DFT results

Formula  Symmetry  Functional  Result  measured
C49 TiSi2  Cmcm  r2SCAN meta-GGA  αV/3 at 300 K 9.5 10⁻⁶/K; mean coefficient of linear thermal expansion from 300 to 1000 K 10.7 10⁻⁶/K; coefficient of thermal expansion at 300 K in the full quasiharmonic approximation 9.8 10⁻⁶/K; electronic contribution to the thermal expansion coefficient 0.1 10⁻⁶/K; thermodynamic Gruneisen parameter (300 K) 1.45; thermal pressure slope αV·KT at 300 K 3.6 MPa/K  TiSi2 (Cmcm): linear thermal expansion coefficient = 10.9 10⁻⁶/K (film, 295 to 648 K, in situ substrate curvature on heating)
wurtzite InAs  P63mc  r²SCAN+rVV10  αV/3 at 300 K 5.0 10⁻⁶/K; mean coefficient of linear thermal expansion from 300 to 1000 K 5.3 10⁻⁶/K; coefficient of thermal expansion at 300 K in the full quasiharmonic approximation 5.1 10⁻⁶/K; thermodynamic Gruneisen parameter (300 K) 0.63; thermal pressure slope αV·KT at 300 K 0.88 MPa/K; volumetric expansion from zero-point vibrations relative to the static lattice 0.30 % of volume  InAs (F-43m): linear thermal expansion coefficient = 5.3 10⁻⁶/K (298 K), Grüneisen parameter = 0.54 (298 K)
InBi (indium bismuthide)  P4/nmm, tetragonal  r²SCAN+rVV10  αV/3 at 300 K 12.8 10⁻⁶/K; coefficient of thermal expansion at 300 K in the full quasiharmonic approximation 14.0 10⁻⁶/K; electronic contribution to the thermal expansion coefficient 0.1 10⁻⁶/K; thermodynamic Gruneisen parameter (300 K) 0.93; thermal pressure slope αV·KT at 300 K 1.3 MPa/K; volumetric expansion from zero-point vibrations relative to the static lattice 0.17 % of volume  linear thermal expansion coefficient = 60 10⁻⁶/K (along a, 300 K), Grüneisen parameter = 0.6 (B10 tetragonal, 298 K, approximate value)
ZrF4 (zirconium tetrafluoride)  P21/c, monoclinic  r2SCAN meta-GGA  αV/3 at 300 K 8.8 10⁻⁶/K; coefficient of thermal expansion at 300 K in the full quasiharmonic approximation 8.8 10⁻⁶/K; thermodynamic Gruneisen parameter (300 K) 0.90; thermal pressure slope αV·KT at 300 K 2.5 MPa/K; volumetric expansion from zero-point vibrations relative to the static lattice 0.77 % of volume; V(300 K) 12.16 Å³ per atom  ZrF4 (P42/m): volume = 12.04 Å³/atom (293 K, diffraction)
HfGe2  Cmcm  r2SCAN meta-GGA  αV/3 at 300 K 10.3 10⁻⁶/K; mean coefficient of linear thermal expansion from 300 to 1000 K 10.7 10⁻⁶/K; coefficient of thermal expansion at 300 K in the full quasiharmonic approximation 10.9 10⁻⁶/K; electronic contribution to the thermal expansion coefficient 0.1 10⁻⁶/K; thermodynamic Gruneisen parameter (300 K) 1.64; thermal pressure slope αV·KT at 300 K 3.6 MPa/K  -
Ca5Ga2N4  Cmce  r2SCAN meta-GGA  αV/3 at 300 K 10.8 10⁻⁶/K; mean coefficient of linear thermal expansion from 300 to 1000 K 12.1 10⁻⁶/K; coefficient of thermal expansion at 300 K in the full quasiharmonic approximation 11.2 10⁻⁶/K; thermodynamic Gruneisen parameter (300 K) 1.16; thermal pressure slope αV·KT at 300 K 2.4 MPa/K; volumetric expansion from zero-point vibrations relative to the static lattice 0.74 % of volume  -
Hf2ZrN2  R-3m  r2SCAN meta-GGA  αV/3 at 300 K 6.3 10⁻⁶/K; mean coefficient of linear thermal expansion from 300 to 1000 K 7.2 10⁻⁶/K; coefficient of thermal expansion at 300 K in the full quasiharmonic approximation 6.5 10⁻⁶/K; thermodynamic Gruneisen parameter (300 K) 1.63; thermal pressure slope αV·KT at 300 K 4.0 MPa/K; volumetric expansion from zero-point vibrations relative to the static lattice 0.47 % of volume  -
CoPtO2 (platinum cobaltate)  R-3m, rhombohedral  r²SCAN+U  αV/3 at 300 K 5.4 10⁻⁶/K; mean coefficient of linear thermal expansion from 300 to 1000 K 6.8 10⁻⁶/K; coefficient of thermal expansion at 300 K in the full quasiharmonic approximation 5.6 10⁻⁶/K; thermodynamic Gruneisen parameter (300 K) 1.43; thermal pressure slope αV·KT at 300 K 4.0 MPa/K; volumetric expansion from zero-point vibrations relative to the static lattice 0.65 % of volume  -
Co20Al3B6  Fm-3m, cubic  r2SCAN meta-GGA  αV/3 at 300 K 12.3 10⁻⁶/K; mean coefficient of linear thermal expansion from 300 to 1000 K 14.1 10⁻⁶/K; coefficient of thermal expansion at 300 K in the full quasiharmonic approximation 13.2 10⁻⁶/K; electronic contribution to the thermal expansion coefficient 0.3 10⁻⁶/K; thermodynamic Gruneisen parameter (300 K) 2.19; thermal pressure slope αV·KT at 300 K 8.1 MPa/K  -
Ti2GaN  P63/mmc, hexagonal  r2SCAN meta-GGA  αV/3 at 300 K 8.0 10⁻⁶/K; mean coefficient of linear thermal expansion from 300 to 1000 K 9.3 10⁻⁶/K; coefficient of thermal expansion at 300 K in the full quasiharmonic approximation 8.3 10⁻⁶/K; electronic contribution to the thermal expansion coefficient 0.1 10⁻⁶/K; thermodynamic Gruneisen parameter (300 K) 1.53; thermal pressure slope αV·KT at 300 K 4.0 MPa/K  -
La3YO6  R-3, rhombohedral  r2SCAN meta-GGA  αV/3 at 300 K 7.4 10⁻⁶/K; mean coefficient of linear thermal expansion from 300 to 1000 K 8.3 10⁻⁶/K; coefficient of thermal expansion at 300 K in the full quasiharmonic approximation 7.6 10⁻⁶/K; thermodynamic Gruneisen parameter (300 K) 1.34; thermal pressure slope αV·KT at 300 K 2.7 MPa/K; volumetric expansion from zero-point vibrations relative to the static lattice 0.53 % of volume  -
AgCd2GaS4  Pmn21, orthorhombic  r2SCAN meta-GGA  αV/3 at 300 K 6.8 10⁻⁶/K; mean coefficient of linear thermal expansion from 300 to 1000 K 7.5 10⁻⁶/K; coefficient of thermal expansion at 300 K in the full quasiharmonic approximation 7.0 10⁻⁶/K; thermodynamic Gruneisen parameter (300 K) 0.77; thermal pressure slope αV·KT at 300 K 1.2 MPa/K; volumetric expansion from zero-point vibrations relative to the static lattice 0.47 % of volume  -